Calculated properties

PBEsol run on AlSb (aluminum antimonide), +1.5% uniaxial strain along [111] finished: cell volume per atom = 29.4 A^3/atom; vs measured: unstrained AlSb (F-43m): volume = 28.86 Å³/atom (diffraction)
PBE run on L12 Zr3Al, at 4 GPa finished: cell volume per atom = 20.3 A^3/atom; vs measured: Zr3Al (Pm-3m) at ambient pressure: volume = 21.18 Å³/atom (diffraction)
PET-MAD-S 1.6 (machine-learned potential) run on calcite LuBO3 in R-3c finished: cell volume per atom = 11.3 A^3/atom; vs measured: volume = 11.31 Å³/atom (diffraction)
PBE run on antifluorite Li2Te in Fm-3m finished: cell volume per atom = 23.1 A^3/atom; vs measured: volume = 22.93 Å³/atom (diffraction)